Relaxed structures from a DFT study of Pb on Mg's site in MgF2 (P42/mnm)

They can include metastable forms and reference structures, such as a clean host or a free molecule. Learned potentials proposed many of the starting structures, and made any amorphous part.

A periodic cell (F52Mg25Pb, charge -2), relaxed in HSE06:
78
Lattice="9.2388 0 -3.0447 0 4.6194 -9.1341 4.6194 9.2388 0" pbc="T T T"
F 8.495 10.206 -10.774
Mg 11.495 11.469 -10.689
Mg 6.859 6.979 -10.635
F 10.12 8.352 -10.608
F 10.08 12.934 -10.606
F 8.124 5.595 -10.317
F 6.427 10.301 -9.452
F 3.353 7.911 -9.2
F 7.759 12.471 -9.158
Mg 4.527 4.645 -9.13
F 5.881 6.109 -9.101
F 10.563 6.199 -9.068
F 1.512 6.296 -9.136
F 7.784 7.899 -9.121
Mg 9.178 9.292 -9.144
Mg 4.637 9.435 -9.111
F 10.518 10.737 -9.081
F 12.484 12.44 -9.149
Mg 9.261 4.707 -9.04
F 4.844 11.201 -8.121
F 12.915 10.187 -7.662
Mg 6.771 11.497 -7.656
F 5.53 3.79 -7.644
F 3.681 5.547 -7.584
Mg 2.346 7.027 -7.607
Mg 6.868 6.977 -7.631
Mg 11.525 6.972 -7.59
F 5.521 8.434 -7.614
F 10.13 8.415 -7.614
F 8.266 10.168 -7.613
Mg 11.523 11.604 -7.638
F 8.285 5.581 -7.55
F 3.21 9.751 -7.457
F 1.327 3.872 -7.039
F 7.782 3.308 -6.129
Mg 4.587 4.617 -6.096
Mg 9.222 4.663 -6.073
F 5.984 6.046 -6.112
F 10.617 6.066 -6.085
F 7.813 7.868 -6.126
Mg 4.559 9.278 -6.123
Mg 9.183 9.32 -6.111
F 10.564 10.733 -6.131
F 3.41 3.079 -6.033
F 3.307 7.738 -6.014
F 6.066 10.568 -5.982
F 12.863 10.253 -4.882
F 10.094 8.363 -4.667
Mg 6.911 2.35 -4.606
Mg 2.331 2.351 -4.58
F 5.548 3.746 -4.572
F 10.156 3.732 -4.627
F 3.67 5.507 -4.565
F 8.314 5.519 -4.581
Mg 6.926 6.947 -4.615
Mg 11.52 6.992 -4.551
F 5.528 8.338 -4.646
F 0.907 3.751 -4.467
F 8.344 10.156 -4.519
F 6.108 5.934 -3.155
F 1.434 1.43 -3.07
F 6.059 1.394 -3.068
F 3.236 3.254 -3.065
Mg 9.274 4.542 -3.076
Mg 4.629 4.649 -3.058
F 10.595 5.968 -3.134
F 7.925 7.816 -3.146
F 3.199 7.881 -3.097
Mg 9.301 9.218 -3.061
Mg 4.649 9.277 -3.142
F 7.835 3.201 -3.048
Pb 13.474 8.734 -3.015
F 5.601 8.122 -1.939
F 3.72 0.907 -1.579
F 5.471 3.689 -1.589
F 3.747 5.604 -1.577
Mg 7.049 6.897 -1.64
Mg 2.36 2.353 -1.532

A periodic cell (F52Mg25Pb, charge +2), relaxed in DD-RSH-CAM with forces of up to 0.25 eV/Å left:
78
Lattice="9.2388 0 -3.0447 0 4.6194 -9.1341 4.6194 9.2388 0" pbc="T T T"
F 10.18 8.297 -10.657
F 10.139 12.935 -10.653
F 8.335 5.517 -10.615
Mg 6.825 7.022 -10.637
F 8.374 10.075 -10.633
Mg 11.451 11.465 -10.582
F 10.639 6.011 -9.168
F 12.447 12.467 -9.157
Mg 4.636 4.631 -9.136
F 1.44 6.042 -9.141
F 6.024 6.039 -9.147
F 3.22 7.843 -9.145
F 7.836 7.8 -9.147
Mg 9.271 9.158 -9.111
Mg 4.605 9.279 -9.147
F 10.626 10.609 -9.082
F 6.006 10.717 -9.142
F 7.795 12.475 -9.144
Mg 9.238 4.614 -8.956
F 5.523 8.366 -7.654
F 12.965 10.177 -7.667
F 0.906 3.716 -7.573
F 5.51 3.719 -7.616
F 3.704 5.54 -7.632
F 8.314 5.51 -7.553
Mg 6.918 6.939 -7.598
Mg 2.418 7.009 -7.555
F 10.161 8.297 -7.59
F 8.369 10.086 -7.62
F 3.698 10.169 -7.63
Mg 7.046 11.461 -7.607
Mg 11.529 11.557 -7.594
F 3.214 3.219 -6.114
F 7.816 3.196 -6.059
Mg 4.608 4.648 -6.104
F 6.016 6.037 -6.094
F 10.625 5.99 -6.125
F 7.847 7.82 -6.084
F 3.238 7.867 -6.053
Mg 9.255 9.21 -6.074
Mg 4.648 9.267 -6.141
F 10.649 10.639 -6.065
F 6.046 10.662 -6.118
Mg 9.215 4.591 -6.037
Mg 2.334 2.3 -4.584
Mg 6.816 2.396 -4.571
F 5.494 3.772 -4.558
F 3.702 5.56 -4.588
Mg 11.447 6.85 -4.624
Mg 2.312 6.928 -4.567
Mg 6.944 6.919 -4.58
F 5.549 8.348 -4.625
F 8.353 10.138 -4.561
F 12.957 10.145 -4.606
F 0.898 3.68 -4.511
F 10.166 3.688 -4.547
F 8.34 5.492 -4.524
F 10.159 8.316 -4.546
Mg 4.624 9.242 -3.22
F 3.237 3.248 -3.096
Mg 4.591 4.7 -3.066
F 1.416 1.39 -3.021
F 6.068 1.383 -3.034
F 7.858 3.14 -3.037
Mg 9.258 4.579 -3.031
F 10.643 6.014 -3.034
F 6.027 6.057 -3.032
F 3.224 7.846 -3.012
F 7.839 7.818 -3.03
F 12.423 7.816 -3.036
Mg 9.229 9.226 -3.042
Mg 2.412 2.392 -1.596
F 5.53 8.341 -1.562
F 3.724 0.922 -1.525
F 5.49 3.782 -1.545
F 3.682 5.56 -1.521
Mg 7.038 6.834 -1.541
Pb 4.621 9.238 -0.005

A periodic cell (F52Mg25Pb, charge +1, net moment 1 μB), relaxed in DD-RSH-CAM:
78
Lattice="9.2388 0 -3.0447 0 4.6194 -9.1341 4.6194 9.2388 0" pbc="T T T"
Mg 6.863 6.988 -10.62
F 10.169 8.317 -10.645
F 8.347 10.091 -10.64
Mg 11.463 11.469 -10.609
F 10.128 12.934 -10.642
F 8.287 5.568 -10.45
Mg 4.625 4.638 -9.132
F 10.661 6.034 -9.145
F 1.549 6.137 -9.138
F 5.997 6.059 -9.121
F 7.819 7.84 -9.121
F 3.268 7.884 -9.139
Mg 9.253 9.188 -9.115
Mg 4.635 9.289 -9.145
F 10.621 10.615 -9.101
F 6.007 10.731 -9.138
F 7.789 12.491 -9.141
F 12.437 12.452 -9.146
Mg 9.244 4.618 -8.975
F 12.967 10.172 -7.673
F 5.51 3.722 -7.623
F 3.722 5.544 -7.61
Mg 6.924 6.942 -7.597
Mg 2.412 7.011 -7.57
F 10.153 8.314 -7.598
F 5.541 8.375 -7.638
F 8.351 10.114 -7.619
F 3.711 10.161 -7.621
Mg 7.013 11.505 -7.585
Mg 11.533 11.557 -7.613
F 8.324 5.523 -7.55
F 0.958 3.677 -7.42
F 3.253 3.204 -6.081
F 7.801 3.229 -6.094
Mg 4.626 4.637 -6.096
F 6.027 6.034 -6.092
F 10.63 5.994 -6.118
F 7.849 7.828 -6.085
F 3.245 7.868 -6.059
Mg 9.248 9.226 -6.083
Mg 4.652 9.267 -6.131
F 6.07 10.638 -6.086
F 10.618 10.662 -6.098
Mg 9.223 4.597 -6.047
F 12.91 10.19 -4.774
Mg 2.342 2.305 -4.566
Mg 6.858 2.361 -4.596
F 10.164 3.7 -4.558
F 5.522 3.751 -4.558
F 3.721 5.549 -4.581
Mg 2.317 6.931 -4.567
Mg 6.951 6.92 -4.581
Mg 11.465 6.851 -4.608
F 5.553 8.34 -4.629
F 10.154 8.319 -4.568
F 8.365 10.141 -4.555
F 0.908 3.689 -4.505
F 8.333 5.487 -4.538
Mg 4.633 9.242 -3.203
F 3.253 3.248 -3.079
Mg 4.62 4.677 -3.063
F 6.052 6.028 -3.056
F 7.874 7.806 -3.055
Pb 9.236 0.015 -3.042
F 1.44 1.408 -3.031
F 6.09 1.37 -3.039
F 7.872 3.125 -3.04
Mg 9.242 4.574 -3.033
F 10.607 5.979 -3.04
F 12.331 7.723 -3.04
F 3.216 7.826 -3.034
Mg 9.251 9.224 -3.046
F 5.58 8.299 -1.713
Mg 2.415 2.393 -1.569
Mg 7.009 6.877 -1.555
F 3.75 0.93 -1.537
F 5.527 3.772 -1.541
F 3.705 5.544 -1.533

A periodic cell (F52Mg25Pb), relaxed in DD-RSH-CAM with forces of up to 0.17 eV/Å left:
78
Lattice="9.2388 0 -3.0447 0 4.6194 -9.1341 4.6194 9.2388 0" pbc="T T T"
Mg 6.891 6.945 -10.621
F 10.152 8.33 -10.629
F 8.329 10.093 -10.643
Mg 11.436 11.461 -10.627
F 10.083 12.92 -10.624
F 8.258 5.595 -10.357
Mg 4.653 9.3 -9.156
Mg 4.601 4.644 -9.133
F 5.967 6.064 -9.11
F 10.672 6.058 -9.125
F 1.606 6.265 -9.14
F 3.312 7.929 -9.142
F 7.798 7.86 -9.109
Mg 9.234 9.191 -9.12
F 10.604 10.607 -9.111
F 6.006 10.737 -9.145
F 12.401 12.438 -9.138
F 7.77 12.497 -9.138
Pb 4.712 13.756 -9.134
Mg 9.235 4.621 -8.987
F 12.963 10.164 -7.7
F 5.497 3.719 -7.635
F 3.721 5.543 -7.599
Mg 6.917 6.937 -7.608
Mg 2.403 7.026 -7.583
F 10.139 8.317 -7.608
F 5.547 8.379 -7.642
F 8.34 10.122 -7.624
F 3.719 10.166 -7.624
Mg 7.002 11.514 -7.557
Mg 11.525 11.55 -7.626
F 8.319 5.528 -7.545
F 1.037 3.6 -7.195
F 3.31 3.164 -6.051
F 7.78 3.242 -6.122
Mg 4.635 4.619 -6.095
Mg 9.214 4.592 -6.057
F 6.026 6.023 -6.104
F 10.622 5.99 -6.123
F 7.834 7.829 -6.101
F 3.246 7.873 -6.074
Mg 9.235 9.227 -6.091
Mg 4.655 9.265 -6.14
F 6.111 10.58 -6.059
F 10.591 10.664 -6.128
F 12.883 10.212 -4.882
F 5.537 8.322 -4.665
Mg 2.341 2.308 -4.562
Mg 6.888 2.316 -4.614
F 5.537 3.722 -4.571
F 10.155 3.711 -4.58
F 3.736 5.534 -4.582
F 8.323 5.476 -4.564
Mg 11.446 6.839 -4.607
Mg 2.319 6.928 -4.572
Mg 6.946 6.918 -4.593
F 10.124 8.307 -4.605
F 8.366 10.131 -4.55
F 0.906 3.699 -4.482
Mg 4.629 9.243 -3.209
F 1.452 1.432 -3.053
F 3.267 3.249 -3.073
Mg 4.648 4.65 -3.07
F 6.096 5.958 -3.096
F 3.188 7.812 -3.062
F 7.928 7.765 -3.098
Mg 9.261 9.211 -3.055
F 6.075 1.361 -3.046
F 7.853 3.132 -3.048
Mg 9.216 4.547 -3.043
F 10.557 5.916 -3.047
F 12.164 7.67 -3.047
F 5.664 8.218 -1.951
Mg 2.411 2.406 -1.562
F 3.723 5.542 -1.552
Mg 7.005 6.884 -1.593
F 3.746 0.927 -1.548
F 5.548 3.758 -1.541

A periodic cell (F52Mg25Pb, charge -2), relaxed in DD-RSH-CAM with forces of up to 0.16 eV/Å left:
78
Lattice="9.2388 0 -3.0447 0 4.6194 -9.1341 4.6194 9.2388 0" pbc="T T T"
F 8.502 10.198 -10.781
Mg 6.862 6.966 -10.631
F 10.129 8.374 -10.604
Mg 11.441 11.447 -10.647
F 10.05 12.936 -10.613
F 8.107 5.585 -10.277
F 6.448 10.289 -9.501
F 3.371 7.966 -9.195
F 7.755 12.466 -9.162
Mg 4.524 4.647 -9.126
F 5.885 6.113 -9.091
F 10.589 6.183 -9.066
F 1.591 6.352 -9.138
F 7.772 7.892 -9.119
Mg 9.159 9.286 -9.141
Mg 4.677 9.446 -9.127
F 10.506 10.721 -9.063
F 12.439 12.423 -9.136
Mg 9.254 4.713 -9.019
F 4.92 11.187 -8.181
F 12.924 10.178 -7.657
F 5.508 3.779 -7.64
F 3.698 5.552 -7.578
Mg 2.363 7.048 -7.6
Mg 6.866 6.979 -7.629
Mg 11.527 6.97 -7.601
F 5.519 8.45 -7.609
F 10.102 8.405 -7.614
F 8.26 10.157 -7.605
Mg 6.77 11.501 -7.645
Mg 11.514 11.591 -7.626
F 8.291 5.578 -7.537
F 3.256 9.824 -7.428
F 1.27 3.81 -6.982
F 7.771 3.295 -6.125
Mg 4.593 4.615 -6.095
Mg 9.21 4.656 -6.066
F 5.995 6.052 -6.115
F 10.616 6.062 -6.097
F 7.8 7.863 -6.123
Mg 4.566 9.283 -6.114
Mg 9.181 9.31 -6.11
F 10.556 10.73 -6.133
F 3.392 3.108 -6.007
F 3.28 7.768 -6.019
F 6.066 10.577 -5.977
F 12.828 10.227 -4.918
F 10.081 8.357 -4.659
Mg 6.909 2.338 -4.611
Mg 2.323 2.353 -4.579
F 5.55 3.743 -4.58
F 10.156 3.756 -4.621
F 3.7 5.516 -4.569
F 8.325 5.521 -4.584
Mg 6.923 6.948 -4.619
Mg 11.5 6.961 -4.582
F 5.519 8.343 -4.649
F 8.348 10.153 -4.53
F 0.887 3.758 -4.446
F 6.12 5.935 -3.174
F 1.446 1.442 -3.065
F 6.063 1.388 -3.069
F 7.842 3.187 -3.055
F 3.24 3.257 -3.076
Mg 9.274 4.547 -3.074
Mg 4.646 4.645 -3.069
F 10.601 5.976 -3.126
F 7.913 7.815 -3.15
F 3.179 7.861 -3.107
Mg 9.281 9.227 -3.065
Mg 4.651 9.273 -3.143
Pb 13.474 8.726 -3.014
F 5.589 8.1 -1.968
Mg 7.048 6.892 -1.656
F 3.74 0.923 -1.574
F 5.49 3.682 -1.619
F 3.76 5.589 -1.59
Mg 2.391 2.391 -1.536

A periodic cell (F52Mg25Pb, charge -1, net moment 1 μB), relaxed in HSE06 with forces of up to 0.11 eV/Å left:
78
Lattice="9.2388 0 -3.0447 0 4.6194 -9.1341 4.6194 9.2388 0" pbc="T T T"
Mg 6.905 6.92 -10.638
F 10.15 8.326 -10.61
F 8.325 10.12 -10.643
Mg 11.463 11.465 -10.617
F 10.138 12.939 -10.634
F 8.233 5.643 -10.139
Mg 4.661 9.298 -9.171
Mg 4.596 4.642 -9.138
F 10.677 6.045 -9.107
F 5.915 6.088 -9.101
F 1.632 6.26 -9.143
F 3.312 7.93 -9.148
F 7.761 7.919 -9.1
Mg 9.208 9.217 -9.115
F 10.593 10.608 -9.101
F 6.054 10.651 -9.148
F 7.876 12.443 -9.145
F 12.406 12.437 -9.114
Mg 9.235 4.613 -8.931
F 12.956 10.17 -7.767
F 5.523 3.73 -7.646
F 3.717 5.534 -7.581
Mg 6.919 6.932 -7.616
Mg 2.392 7.004 -7.58
F 5.541 8.347 -7.649
F 10.138 8.318 -7.606
F 3.708 10.145 -7.627
F 8.32 10.139 -7.616
Mg 11.529 11.547 -7.604
Mg 6.958 11.562 -7.603
F 8.324 5.556 -7.484
F 1.022 3.589 -7.069
Mg 4.66 9.255 -6.17
F 3.339 3.154 -6.058
F 7.741 3.312 -6.121
Mg 4.649 4.607 -6.097
F 6.025 6.017 -6.096
F 10.62 5.981 -6.121
F 7.848 7.831 -6.096
F 3.251 7.868 -6.071
Mg 9.223 9.241 -6.095
F 6.126 10.542 -6.074
F 10.536 10.692 -6.133
Mg 9.211 4.593 -6.022
F 12.863 10.275 -5.131
F 5.549 8.293 -4.709
Mg 2.344 2.302 -4.589
Mg 6.914 2.288 -4.589
F 5.551 3.711 -4.576
F 10.16 3.701 -4.564
F 3.734 5.532 -4.585
Mg 11.477 6.842 -4.612
Mg 2.317 6.925 -4.573
Mg 6.953 6.916 -4.577
F 10.157 8.315 -4.609
F 8.331 5.502 -4.544
F 8.347 10.117 -4.549
F 0.914 3.677 -4.426
Mg 4.64 9.236 -3.263
F 1.469 1.41 -3.08
F 3.277 3.24 -3.089
Mg 4.663 4.63 -3.077
F 6.109 5.931 -3.091
F 3.195 7.807 -3.081
F 7.957 7.76 -3.091
Mg 9.273 9.207 -3.054
Pb 9.237 0.002 -3.044
F 5.989 1.409 -3.047
F 7.813 3.202 -3.043
Mg 9.207 4.551 -3.02
F 10.555 5.919 -3.044
F 12.242 7.577 -3.048
F 5.64 8.21 -2.049
F 3.734 0.91 -1.558
Mg 2.406 2.381 -1.574
F 3.719 5.521 -1.583
Mg 6.964 6.929 -1.553
F 5.545 3.73 -1.547

A periodic cell (F52Mg25Pb), relaxed in HSE06:
78
Lattice="9.2388 0 -3.0447 0 4.6194 -9.1341 4.6194 9.2388 0" pbc="T T T"
Mg 6.838 6.982 -10.591
F 10.137 8.295 -10.626
F 8.306 10.103 -10.64
Mg 11.459 11.459 -10.615
F 10.13 12.93 -10.625
F 8.175 5.65 -10.205
Mg 4.59 4.65 -9.127
F 10.659 6.032 -9.126
F 1.706 6.132 -9.134
F 5.903 6.103 -9.081
F 3.289 7.937 -9.131
F 7.754 7.92 -9.089
Mg 9.214 9.206 -9.111
Mg 4.641 9.315 -9.135
F 10.591 10.604 -9.101
F 6 10.722 -9.131
F 12.425 12.436 -9.13
F 7.798 12.501 -9.136
Mg 9.239 4.605 -8.98
F 12.952 10.169 -7.69
F 5.504 3.722 -7.636
F 3.73 5.551 -7.567
Mg 6.913 6.937 -7.591
Mg 11.537 6.93 -7.607
Mg 2.41 7.008 -7.571
F 10.13 8.316 -7.594
F 5.54 8.372 -7.617
F 3.693 10.145 -7.594
F 8.313 10.142 -7.615
Mg 6.966 11.552 -7.58
Mg 11.524 11.551 -7.614
F 8.323 5.547 -7.519
F 0.968 3.653 -7.336
F 3.273 3.197 -6.055
F 7.741 3.302 -6.117
Mg 4.629 4.625 -6.089
F 6.022 6.021 -6.076
F 10.613 5.977 -6.109
F 7.843 7.836 -6.075
Mg 9.218 9.242 -6.088
Mg 4.646 9.262 -6.12
F 6.075 10.606 -6.065
F 10.524 10.704 -6.129
Mg 9.209 4.592 -6.038
F 3.238 7.876 -6.047
F 12.807 10.269 -5.009
Mg 2.331 2.3 -4.558
Mg 6.844 2.352 -4.617
F 10.141 3.67 -4.552
F 3.71 5.552 -4.581
Mg 11.463 6.841 -4.593
Mg 6.949 6.918 -4.568
F 5.554 8.318 -4.634
F 10.155 8.319 -4.589
F 0.901 3.673 -4.479
F 5.517 3.743 -4.541
F 8.309 5.481 -4.53
F 8.358 10.144 -4.538
Mg 4.635 9.224 -3.182
F 3.252 3.258 -3.078
Mg 4.609 4.682 -3.059
F 6.054 6 -3.062
F 7.905 7.797 -3.063
Pb 9.103 0.153 -3.033
F 6.099 1.345 -3.042
F 1.449 1.4 -3.034
F 7.863 3.104 -3.034
Mg 9.207 4.549 -3.02
F 10.549 5.937 -3.035
F 12.296 7.6 -3.037
F 3.203 7.807 -3.046
Mg 9.27 9.209 -3.046
F 5.593 8.271 -1.778
F 3.781 0.948 -1.568
Mg 2.421 2.386 -1.554
F 5.522 3.772 -1.546
F 3.69 5.53 -1.546
Mg 6.966 6.919 -1.545

A periodic cell (F52Mg25Pb, charge -1, net moment 1 μB), relaxed in DD-RSH-CAM with forces of up to 0.11 eV/Å left:
78
Lattice="9.2388 0 -3.0447 0 4.6194 -9.1341 4.6194 9.2388 0" pbc="T T T"
Mg 6.911 6.92 -10.626
F 10.139 8.337 -10.608
F 8.319 10.116 -10.644
Mg 11.46 11.454 -10.622
F 10.134 12.944 -10.644
F 8.246 5.652 -10.116
F 3.327 7.933 -9.151
Mg 4.669 9.296 -9.172
Mg 4.6 4.635 -9.135
F 5.928 6.081 -9.097
F 10.695 6.056 -9.101
F 1.629 6.285 -9.141
F 7.763 7.915 -9.09
Mg 9.202 9.221 -9.114
F 10.589 10.616 -9.108
F 6.056 10.659 -9.147
F 7.869 12.436 -9.144
F 12.389 12.423 -9.111
Mg 9.236 4.614 -8.924
F 12.96 10.152 -7.772
F 5.511 3.73 -7.64
F 3.718 5.528 -7.587
Mg 6.921 6.932 -7.614
Mg 2.395 7.013 -7.583
F 10.13 8.327 -7.607
F 5.544 8.355 -7.647
F 3.717 10.134 -7.624
F 8.324 10.136 -7.613
Mg 11.526 11.543 -7.607
Mg 6.955 11.56 -7.588
F 8.329 5.545 -7.479
F 1.016 3.582 -7.04
Mg 4.663 9.253 -6.174
F 3.331 3.16 -6.053
F 7.74 3.304 -6.13
Mg 4.65 4.611 -6.096
F 6.03 6.025 -6.098
F 10.62 5.99 -6.113
F 7.844 7.823 -6.093
F 3.252 7.857 -6.079
Mg 9.224 9.238 -6.095
F 6.127 10.549 -6.065
F 10.545 10.687 -6.138
Mg 9.208 4.594 -6.018
F 12.869 10.285 -5.157
F 5.545 8.305 -4.714
Mg 2.347 2.306 -4.586
Mg 6.916 2.29 -4.604
F 5.548 3.714 -4.579
F 10.15 3.71 -4.564
F 3.741 5.522 -4.585
Mg 11.475 6.832 -4.609
Mg 2.317 6.925 -4.573
Mg 6.951 6.917 -4.577
F 10.155 8.32 -4.602
F 8.361 10.117 -4.554
F 8.327 5.494 -4.545
F 0.91 3.696 -4.419
Mg 4.638 9.236 -3.271
F 1.488 1.425 -3.085
F 3.28 3.232 -3.083
Mg 4.668 4.626 -3.078
F 6.107 5.935 -3.1
F 3.177 7.796 -3.087
F 7.943 7.769 -3.093
Mg 9.271 9.216 -3.056
F 5.991 1.424 -3.047
F 7.816 3.188 -3.044
Mg 9.199 4.555 -3.019
F 10.54 5.92 -3.04
F 12.255 7.542 -3.05
Pb 13.847 9.236 -3.05
F 5.624 8.201 -2.077
Mg 2.409 2.39 -1.568
F 3.73 5.511 -1.588
Mg 6.956 6.932 -1.565
F 3.74 0.904 -1.548
F 5.552 3.736 -1.546

A periodic cell (F52Mg25Pb), relaxed in DD-RSH-CAM:
78
Lattice="9.2388 0 -3.0447 0 4.6194 -9.1341 4.6194 9.2388 0" pbc="T T T"
Mg 6.851 6.974 -10.592
F 10.135 8.314 -10.621
F 8.312 10.098 -10.636
Mg 11.445 11.457 -10.616
F 10.107 12.932 -10.623
F 8.201 5.637 -10.243
Mg 4.59 4.65 -9.124
F 10.666 6.048 -9.119
F 5.925 6.095 -9.084
F 1.676 6.194 -9.131
F 3.296 7.94 -9.132
F 7.76 7.902 -9.087
Mg 9.214 9.205 -9.108
Mg 4.642 9.316 -9.138
F 10.591 10.612 -9.101
F 6.003 10.733 -9.13
F 12.405 12.434 -9.126
F 7.78 12.5 -9.132
Mg 9.231 4.615 -8.974
F 12.954 10.163 -7.69
F 5.49 3.727 -7.63
F 3.728 5.55 -7.573
Mg 6.909 6.941 -7.59
Mg 11.54 6.932 -7.607
Mg 2.407 7.02 -7.572
F 10.123 8.323 -7.595
F 5.535 8.383 -7.619
F 3.702 10.15 -7.597
F 8.321 10.135 -7.611
Mg 6.973 11.542 -7.565
Mg 11.517 11.554 -7.615
F 8.318 5.539 -7.521
F 0.98 3.641 -7.284
F 7.747 3.281 -6.117
Mg 4.625 4.629 -6.087
F 6.021 6.031 -6.079
F 10.612 5.987 -6.108
F 7.832 7.832 -6.079
F 3.236 7.872 -6.053
Mg 9.221 9.239 -6.085
Mg 4.645 9.266 -6.122
F 6.085 10.607 -6.057
F 10.547 10.694 -6.127
F 3.274 3.19 -6.049
Mg 9.204 4.595 -6.041
F 12.829 10.255 -4.971
Mg 2.333 2.306 -4.554
Mg 6.854 2.343 -4.617
F 5.517 3.741 -4.551
F 10.14 3.692 -4.56
F 3.719 5.544 -4.575
Mg 11.453 6.838 -4.595
Mg 6.944 6.921 -4.571
F 5.54 8.328 -4.636
F 10.135 8.318 -4.587
F 0.896 3.691 -4.478
F 8.312 5.478 -4.537
F 8.363 10.14 -4.54
Mg 4.626 9.235 -3.188
F 3.254 3.252 -3.071
Mg 4.622 4.673 -3.06
F 6.069 5.99 -3.069
F 3.186 7.806 -3.05
F 7.901 7.788 -3.07
Pb 9.168 0.077 -3.04
F 1.453 1.419 -3.039
F 6.092 1.357 -3.04
F 7.853 3.112 -3.035
Mg 9.205 4.549 -3.023
F 10.548 5.929 -3.035
F 12.245 7.607 -3.037
Mg 9.263 9.213 -3.045
F 5.606 8.258 -1.83
F 3.771 0.939 -1.557
Mg 2.418 2.398 -1.552
Mg 6.974 6.91 -1.556
F 5.526 3.772 -1.539
F 3.703 5.532 -1.549

A periodic cell (F52Mg25Pb, charge -1, atomic moments summing to 0.5 μB), relaxed in r2SCAN with forces of up to 0.20 eV/Å left:
78
Lattice="9.2388 0 -3.0447 0 4.6194 -9.1341 4.6194 9.2388 0" pbc="T T T"
Mg 6.879 6.918 -10.623
F 10.137 8.277 -10.631
F 8.347 10.114 -10.634
Mg 11.444 11.49 -10.607
F 10.065 12.905 -10.546
F 8.092 5.526 -10.154
Mg 4.55 4.679 -9.111
F 1.868 6.026 -9.135
F 5.866 6.123 -9.077
F 10.626 6.086 -9.088
F 7.779 7.879 -9.097
F 3.28 7.953 -9.129
Mg 9.219 9.19 -9.113
Mg 4.661 9.295 -9.147
F 6.108 10.6 -9.142
F 10.606 10.581 -9.097
F 12.448 12.393 -9.098
F 7.818 12.489 -9.113
Pb 4.638 13.794 -9.116
Mg 9.223 4.623 -8.949
F 12.942 10.153 -7.727
F 5.535 3.732 -7.644
Mg 6.905 6.922 -7.6
Mg 2.391 6.976 -7.572
F 10.146 8.326 -7.584
F 5.534 8.354 -7.621
F 8.317 10.135 -7.628
F 3.718 10.202 -7.638
Mg 11.522 11.537 -7.599
Mg 6.959 11.551 -7.585
F 3.751 5.546 -7.5
F 8.313 5.536 -7.474
F 1.142 3.719 -7.091
Mg 4.639 9.272 -6.156
F 7.775 3.262 -6.104
Mg 4.671 4.587 -6.069
F 6.035 6.005 -6.066
F 10.632 5.966 -6.103
F 7.828 7.843 -6.1
F 3.233 7.885 -6.065
Mg 9.192 9.262 -6.098
F 6.089 10.586 -6.065
F 10.502 10.72 -6.125
F 3.374 3.12 -6.04
Mg 9.226 4.577 -6.015
F 12.749 10.142 -5.059
F 5.549 8.313 -4.695
F 10.107 8.298 -4.674
Mg 2.345 2.317 -4.571
Mg 6.909 2.288 -4.582
F 3.721 5.522 -4.58
Mg 2.317 6.928 -4.558
Mg 6.959 6.926 -4.566
Mg 11.466 6.866 -4.592
F 10.149 3.649 -4.534
F 5.557 3.715 -4.535
F 8.324 5.484 -4.543
F 8.33 10.116 -4.519
F 0.922 3.701 -4.445
Mg 4.645 9.242 -3.223
F 6.046 1.356 -3.052
F 1.414 1.468 -3.079
F 3.26 3.265 -3.067
Mg 4.645 4.656 -3.052
F 6.079 5.976 -3.066
F 8.012 7.71 -3.093
F 3.247 7.768 -3.066
Mg 9.316 9.165 -3.053
F 7.788 3.207 -3.025
Mg 9.207 4.543 -3.02
F 10.59 5.882 -3.038
F 11.953 7.839 -3.028
F 5.814 8.353 -2.037
F 3.789 0.935 -1.613
Mg 2.412 2.353 -1.559
F 5.522 3.728 -1.54
F 3.728 5.57 -1.53
Mg 6.99 6.924 -1.543
